[PBE+D3(BJ)] PbSnSr2O6 (P4/mmm), at 2 GPa (remark: doubtful): density of states within about 0.2 eV of the Fermi level = 0.029 states/eV per atom
[DFT (PBEsol)] Zr3CN2 (P-3m1), +1.5% uniaxial strain along [1-100]: density of states within about 0.2 eV of the Fermi level = 0.297 states/eV per atom, energy relative to the unstrained cell = 3.223 meV/atom, uniaxial stress, positive in tension = 5.853 GPa
[r²SCAN+rVV10] WPbS2Se2 (P2/m), on the lattice of SnWS2Se2: density of states within about 0.2 eV of the Fermi level = 0.316 states/eV per atom
[PET-MAD-S 1.6 (machine-learned potential)] TiMoN2 (P-3m1): bulk modulus = 282 GPa
[PET-OMAD-S (machine-learned potential)] In10AgCa (P6/mmm): volume = 27.5 Å³/atom
[PET-OMat-S (machine-learned potential)] Al3Cu2Ir (P4/mmm): elastic constant C44 = 93.02 GPa, Poisson's ratio (Hill average) = 0.400
[r²SCAN+D3(BJ)] HfSSe (P63mc), at 1 GPa: lattice constant a = 3.568 Å, lattice constant c = 12.46 Å, density = 6.999 g/cm³, mean distance to the nearest neighbour = 2.588 Å, mean distance from the Hf site to its 6 nearest neighbours = 2.611 Å
[PET-OMAD-S (machine-learned potential)] ordered AlP0.5As0.5 (P3m1), +3% uniaxial strain along [0001], other dimensions held: energy relative to the unstrained cell = 8.528 meV/atom, uniaxial stress, positive in tension = 4.123 GPa
[DFT (PBE)] CdSn2SeTe2 (P3m1), on the lattice of Sn2GeSeTe2 (remark: doubtful): density of states within about 0.2 eV of the Fermi level = 0.088 states/eV per atom
[DFT (PBEsol)] AgInO (Cmme): energy of formation = -0.33 eV/atom
[GFN1-xTB (tight binding)] TiS3 (P21/m), +1.5% biaxial strain in the (001) plane, other dimensions held (remark: doubtful): hole mass (harmonic mean over directions) = 1.213 m_e, energy relative to the unstrained cell = 3.977 meV/atom, mean in-plane stress, positive in tension = 2.505 GPa; vs experimental value: unstrained TiS3 (P21/m): hole mass 0.95 m_e (along b, nano-ARPES)
[PET-MAD-S 1.6+D3(BJ) (machine-learned potential)] Sb4Se3Te3 (Pmn21), +1% biaxial strain in the (010) plane: volume = 30.8 Å³/atom
[TPSS] AlGaIn2O6 (P-6m2): volume = 11.4 Å³/atom
[DFT (PBE)] CuAl2 (I4/mmm), at 9 GPa: density of states within about 0.2 eV of the Fermi level = 0.362 states/eV per atom
[GW (G0W0@PBE)] InAlN2 (P3m1), -3% uniaxial strain along [0001]: computed band gap = 1.65 eV; vs experimental value: Al0.5In0.5N (alloy, wurtzite, P63mc): optical gap 2.56 eV (film, sputtered on sapphire, degenerate n-type 10^20-10^21 cm-3, Burstein-Moss shifted)
[DFT (PBE)] ordered Hf0.5Ti0.5S2 (P-4m2): volume = 19.5 Å³/atom